DFT results

Crystal; Method; Cell volume per atom [Å^3/atom]; measured
shandite-type Rh3Pb2Se2; r²SCAN; 20; -
B1 potassium fluoride; MS2; 19; volume = 19.11 Å³/atom (diffraction)